Simulation summary

Compound, Space group, Case, measured, Method, Calculated band gap [eV]
Mo₇Ti, P4/mmm, -, -, SCAN+rVV10, 0.0
SrPdCuGe2, I-4m2, at 4 GPa, -, SG4, 0.0
MgZn3O4, P-4m2, -, "MgZn3O4 (alloy, P63mc): band gap = 3.83 eV (film, optical absorption)", N12-SX, 3.1
Cd3ZnS4, Amm2, -, -, GLLB-SC, 2.4
Pt₂S₅SeZr, P3m1, -, -, HISS, 0.6
ordered Hf₀.₅Zr₀.₅O₂, Pc, +1% (001) biaxial strain, -, HSE06, 5.5
BiO₅P, C2/c, -, -, HSE06, 2.5
AsGePZn, R3m, -, -, HSE06, 0.0
Al₃As₅BGa, R3m, -, -, evGW@r2SCAN, 1.2
low cristobalite (silicon(IV) oxide), -, -, SiO2 (phase not stated): band gap = 9.0 eV (300 K), HSE06, 7.4
NiAs-type TiSe, P63/mmc, -1% biaxial strain in the (11-20) plane, -, HISS, 0.0
AlVO₄ (aluminium orthovanadate), Cmcm, -, -, LDA, 3.1
15R-carborundum, R3m, pressure: 20 GPa, "SiC (15R, R3m) at ambient pressure: band gap = 2.99 eV", r2SCAN+D3(BJ)-ATM, 2.3
Mo₂PbSn₃, Fmm2, -, -, HSE06, 0.0
Ga₂Hf, Cmcm, -, -, HSE06, 0.0
ordered KBa₀.₅Sr₀.₅I₃, C2/m, -, -, HSE06, 4.6